| crystal | symmetry | system | method | remark | computed energy gap [eV] | observed |
|---|---|---|---|---|---|---|
| MoW2Si6 | C222 | (001) facet, 6.6 Å thick layer | SCAN | - | 0.00 | - |
| hcp Tc | P63/mmc | (10-10) surface, 4.7 Å film | vdW-DF | - | 0.00 | bulk Tc (P63/mmc): band gap = 0 eV (a metal, no gap) |
| As2SSe2 | Cm | - | PBE+D3(BJ) | - | 0.69 | As2SSe2 (amorphous): optical gap = 1.62 eV (298 K, photon energy where absorption coefficient is about 8 cm-1, optical transmission) |
| BiK6SbS8 | Cm | - | PBE | - | 1.27 | - |
| Zr3SiO8 | P-43m | - | LAK | - | 4.47 | - |
| cadmium chloride (CdCl2) | R-3m | two-dimensional (2D) nanosheet, 1L nanosheet | revPBE+D3(BJ) | - | 4.07 | bulk CdCl2 (R-3m): band gap = 6.4 eV (single crystal, near-normal-incidence reflectance) |
| cupric oxide (CuO) | P4_2/mmc | (101) facet, 5.1 Å thick layer | PBE+D3 | - | 0.00 | - |
| Al3As2PO12 | C2 | - | PBEsol | - | 4.15 | - |
| low cristobalite (silica) | - | (100) facet, 7.6 Å thick layer | PBE+D3 | - | 5.96 | bulk SiO2 (amorphous): band gap = 9.1 eV |
| 4H-lead iodide | P6_3mc | two-dimensional (2D) nanosheet, 3L | LDA (VWN) | - | 2.17 | PbI2 (P63mc): optical gap = 2.58 eV (nanostructure, 3 layers, 3 nm, 4 K, exciton photoluminescence peak wavelength) |
| InTl3Cs4I8 | P-3m1 | - | HSE06@PBE | - | 3.21 | - |
| PtHfGe2 | Pmn2_1 | (100) facet, 3.8 Å thick layer | BLYP | doubtful: the gap is so narrow that the bands may be crossed or inverted | 0.09 | - |
| Ga3Pt2 | P-3m1 | (0001) facet, 10.5 Å thick layer | PBE | - | 0.00 | - |
| NbNO | I4_1md | (100) facet, 5.9 Å thick layer | HSE06@PBE | - | 2.67 | NbNO (P21/c): band gap = 2.3 eV (film, 40 nm, (100) face, absorption edge from transmittance and reflectance) |
| Hg3Cd3S3Te2Se | P31m | - | RPBE | - | 0.00 | - |
| Al2Cu | Immm | - | LDA | - | 0.00 | Al2Cu (Al2Cu type, I4/mcm): band gap = 0 eV (a metal, no gap) |
| corundum-type indium oxide | R-3c | (0001) facet, 4.9 Å thick layer | HSE06@PBE | - | 2.60 | bulk In2O3 (corundum type, R-3c): band gap = 3.0 eV (approximate) |
| ZnHgMgS3 | P3m1 | (11-20) facet, 7.9 Å thick layer | RPBE+U | - | 2.03 | - |
| ordered YSc1.5Al1.5N4 | Pmm2 | - | PBEsol | - | 0.46 | - |
| SnSb2Te4 | R-3m | two-dimensional (2D) nanosheet, 2L | HSEsol | - | 0.52 | - |
| VSiGe | F222 | - | LAK | - | 0.00 | - |
| r-boron nitride | R3m | two-dimensional (2D) nanosheet, 1L nanosheet | vdW-DF2 | - | 4.70 | BN (R3m): optical gap = 6.15 eV (film, 1 layer, 4 K, deep-UV reflectance contrast) |
| ordered Hf0.5Ti0.5N | C2/m | (010) facet, 13.9 Å thick layer | PBEsol | - | 0.00 | - |
| PtRh | R-3m | (11-20) facet, 8.2 Å thick layer | RPBE | - | 0.00 | - |